DFT results

Within r2SCAN, LuGaGe2 (space group P4/mmm) is found to have an incompressibility of 82 GPa.
Within r2SCAN, NbW7 (space group P4/mmm) is found to have an incompressibility of 301 GPa.
Within r2SCAN+rVV10, PdTi₅ (space group P4/mmm) is found to have an incompressibility of 127 GPa.
h-boron nitride was studied in r2SCAN+D4, where its incompressibility equals 142 GPa. When it is measured, the bulk modulus is 27.4 GPa (hexagonal layered, AA' stacking, 300 K, high-pressure powder XRD in diamond anvil cell).